First-principles data

formula  symmetry  case  expt.  method  remark  result
ZrRuNiMg  F-43m  -  -  optB88-vdW  -  formation energy -0.40 eV/atom
Sc2FeRuIn2  Amm2  +3.6% strain along the [100] axis, no transverse cell relaxation  -  N12-SX  doubtful: the k-points may have missed a band edge, or a crossing of bands  calculated band gap 0.72 eV
CoIr3Sb4Te4  R3  -1.2% biaxial strain in the (0001) plane  -  HSE06  -  strain normal to the (0001) plane 0.732 %
sphalerite (zinc monosulfide)  -  -3% axial strain in the [001] direction  -  Stillinger-Weber (force field)  -  energy relative to the unstrained cell 3.056 meV/atom; uniaxial stress, positive in tension -1.655 GPa
defect chalcopyrite cadmium aluminum sulfide  -  -  band gap 3.94 eV (single crystal, 85 K, transmittance and reflectance)  PBEsol  doubtful  calculated smallest direct gap 2.881 eV
Ba2SnPbO6  Fm-3m  -  -  HSE06  -  volume 14.8 Å³/atom
Ta6CN2  P312  -  -  HSE12  -  density of states within about 0.2 eV of the Fermi level 0.223 states/eV per atom; shear modulus (Hill average) 175.2 GPa; Young's modulus (Hill average) 442.3 GPa; elastic constant C11 535.0 GPa; elastic constant C12 191.5 GPa; elastic constant C13 194.6 GPa
2H-TaS2  P63/mmc  -1.5% biaxial strain in the (0001) plane  unstrained TaS2 (2H, P63/mmc): highest zone-centre phonon 400 cm⁻¹ (Raman spectroscopy)  rVV10  without LO-TO splitting  highest zone-center phonon 387 cm-1
Rb2AcYSe4  P2/m  -  -  SevenNet-l3i5 (machine-learned potential)  -  formation energy -1.76 eV/atom
Mg4ZnS5  I4/m  -  -  PBEsol  -  lowest optical phonon at the zone centre (negative if imaginary) 44.45 cm⁻¹; mean electronic relative permittivity 6.290; long-wavelength refractive index (mean over directions) 2.508; birefringence (extraordinary less ordinary index) 0.024
HfZrTi2As2  I4mm  external pressure of 10 GPa  -  PBEsol  -  density of states within about 0.2 eV of the Fermi level 0.477 states/eV per atom
RbSnSb  R3m  -  -  mBJ  -  electron effective mass 0.11 m_e
NaBiHf2O6  R3  -  -  MACE-MPA-0 (machine-learned potential)  -  formation energy -2.85 eV/atom
In7PSb6  I-4m2  -  -  HSE06  -  calculated band gap 0.29 eV
Zr2Ta2Rh  I4/mmm  -  -  LDA+SOC  -  density of states within about 0.2 eV of the Fermi level 0.987 states/eV per atom
MoPt  Pmma  -2.4% biaxial strain parallel to (010)  -  HSE06  -  calculated band gap 0.00 eV